[vdW-DF-C09] Cd2Mg2S3Te in #160 (remark: without LO-TO splitting): highest zone-center phonon frequency = 379 cm⁻¹
[SevenNet-0 (machine-learned potential)] AuFeTi4 in #123: shear modulus (Hill average) = 29.45 GPa, Young's modulus (Hill average) = 82.73 GPa, elastic constant C11 = 178.6 GPa, elastic constant C12 = 117.2 GPa, elastic constant C13 = 135.7 GPa, elastic constant C33 = 166.2 GPa
[LDA+SOC] AlMn3Ta2 in #123, (110) in-plane biaxial strain of -3.6%: density of states within about 0.2 eV of the Fermi level = 1.007 states/eV per atom, largest spin moment on one atom = 0.600 μB, largest orbital moment on one atom, in size = 0.029 μB
[r2SCAN meta-GGA] Sc2Fe6N in #123 (remark: doubtful): formation energy = -0.08 eV per atom
[DFT (PBEsol)] In2CuYb in #63: volume = 21.0 Å³ per atom
[HSE06 hybrid DFT] Pt3Ta in #221: volume = 15.5 Å³ per atom [measured: Pt3Ta (Pmmn): volume 15.39 Å³/atom (diffraction)]
[TPSS] CoAgRu in #25: formation energy = 0.42 eV per atom
[HSE06 hybrid DFT] LiLaO2 in R-3m: formation energy = -2.74 eV per atom